Simulation summary

Task: estimate the TPSS result for a neutral Sn antisite on the Ga site in tetragonal Mn$_2$GaAlSn$_2$ (P4mm) (24-atom cell, from the pure elements) (remark: doubtful: it includes the strain energy of another functional's geometry).
Answer: formation energy 0.30 eV

Task: estimate the PBEsol result for a neutral Se vacancy in a sheet of HfSeTe (under +2% of biaxial strain in its plane, 36-atom cell, from the pure elements).
Answer: formation energy 3.27 eV

Q: What does PBEsol give for a neutral Cd antisite on the Hg site (site 2 of 3) in trigonal Cd$_2$Hg$_3$ZnTe$_6$ (P3m1) (36-atom cell, from the pure elements) (remark: doubtful)?
A: The formation energy is -0.43 eV.

Task: estimate the LDA result for a neutral S vacancy defect in hexagonal WMoS$_2$Se$_2$ (P$\bar{6}$m2) (24-atom cell, from the pure elements) (remark: doubtful: it includes the strain energy of another functional's geometry).
Answer: formation energy 3.85 eV

Q: What does r2SCAN give for a neutral Sb antisite on the As site in tetragonal Al$_2$SbAs (P$\bar{4}$m2) (32-atom cell, from the pure elements) (remark: doubtful: it includes the strain energy of another functional's geometry)?
A: The formation energy is 0.68 eV.

Q: What does LDA give for a neutral P vacancy defect in marcasite-type ruthenium diphosphide (Pnnm) (24-atom cell, P-rich) (remark: doubtful: it includes the strain energy of another functional's geometry)?
A: The formation energy is 3.86 eV.

Task: estimate the SevenNet-l3i5 (machine-learned potential) result for a neutral vacancy in tetragonal platinum (I4/mmm) (under -1% of biaxial strain in the (001) plane, 27-atom cell, from the pure elements).
Answer: formation energy 0.65 eV
When Pt (fcc, Fm-3m) is measured, the vacancy formation energy is 1.5 eV.

Q: What does PBEsol give for neutral interstitial Fe in tetragonal FeGa$_2$Te$_4$ (P$\bar{4}$2m) (28-atom cell, from the pure elements) (remark: not the ground state)?
A: The formation energy is 0.89 eV.

Task: estimate the vdW-DF-cx result for a neutral S vacancy defect (site 1 of 2) in monoclinic NbS$_2$Cl$_2$ (C2/m) (30-atom cell, from the pure elements) (remark: doubtful: it includes the strain energy of another functional's geometry).
Answer: formation energy 1.14 eV

Task: estimate the PET-MAD-S 1.6 (machine-learned potential) result for a neutral Ga interstitial in Sc2GaBi3 (P-6m2) (24-atom cell, from the pure elements) (remark: doubtful).
Answer: formation energy 0.43 eV

Q: What does PBEsol give for a neutral Al vacancy defect in fluorite-type platinum dialuminide (Fm$\bar{3}$m) (48-atom cell, Pt-rich) (remark: doubtful: it includes the strain energy of another functional's geometry)?
A: The formation energy is 1.37 eV.

Q: What does PBE+D3(BJ) give for a neutral Li interstitial defect in tetragonal Zn$_2$SeS (P$\bar{4}$m2) (under +2% of biaxial strain in the (001) plane, 32-atom cell, from the pure elements) (remark: doubtful: it includes the strain energy of another functional's geometry)?
A: The formation energy is 0.59 eV.

Task: estimate the PBE result for a neutral vacant Sb site (site 1 of 2) in monoclinic AuAlSb4O12 (P2/m) (36-atom supercell, elemental reference states) (remark: doubtful).
Answer: formation energy 5.04 eV

Q: What does GFN1-xTB (tight binding) give for a neutral vacancy in cubic niobium (Im$\bar{3}$m) (32-atom cell, from the pure elements)?
A: The formation energy is 0.59 eV.
Measurements on Nb (Im-3m) find a vacancy formation energy of 2.65 eV (by positron annihilation).

Task: estimate the PBE result for a neutral As antisite on the Nb site in tetragonal niobium diarsenide (I4/mmm) (27-atom cell, Nb-rich) (remark: doubtful: it includes the strain energy of another functional's geometry).
Answer: formation energy 4.26 eV

Task: estimate the LDA result for a neutral Zr vacancy defect in hexagonal ZrMoN$_2$ (P$\bar{6}$m2) (36-atom cell, from the pure elements) (remark: doubtful: it includes the strain energy of another functional's geometry).
Answer: formation energy 2.10 eV

Q: What does MACE-MPA-0 (machine-learned potential) give for a neutral Cu interstitial defect in rock-salt tin telluride (32-atom cell, Sn-rich)?
A: The formation energy is 0.70 eV.

Task: estimate the PBE result for a neutral O interstitial defect in tetragonal iron (I4/mmm) (32-atom cell, from the pure elements).
Answer: formation energy -0.17 eV

Q: What does PBEsol give for a neutral Cd antisite on the Zn site (site 2 of 3) in trigonal CdZnO$_2$ (P3m1) (36-atom cell, from the pure elements)?
A: The formation energy is 0.76 eV.

Q: What does SCAN give for a neutral Al antisite on the In site in rhombohedral Sc$_2$InAlO$_6$ (R3) (40-atom cell, from the pure elements) (remark: doubtful: it includes the strain energy of another functional's geometry)?
A: The formation energy is -3.06 eV.

Q: What does optB88-vdW give for a neutral Al antisite on the Sc site in rhombohedral Y$_2$ScAlN$_4$ (R$\bar{3}$m) (32-atom cell, from the pure elements) (remark: doubtful: it includes the strain energy of another functional's geometry)?
A: The formation energy is 2.25 eV.

Q: What does MACE-MPA-0 (machine-learned potential) give for a neutral Sn vacancy defect (site 2 of 2) in trigonal SnSi$_2$ (P3m1) (24-atom cell, Si-rich)?
A: The formation energy is 2.66 eV.

Q: What does LDA give for a neutral H interstitial in ScAl3C3 (P63/mmc) (56-atom cell, from the pure elements) (remark: doubtful: it includes the strain energy of another functional's geometry)?
A: The formation energy is 0.06 eV.

Q: What does PBE+D3(BJ) give for a neutral Zr interstitial in ZrTiS4 (P-3m1) (under +1% of biaxial strain in the (0001) plane, 24-atom cell, from the pure elements)?
A: The formation energy is -3.07 eV.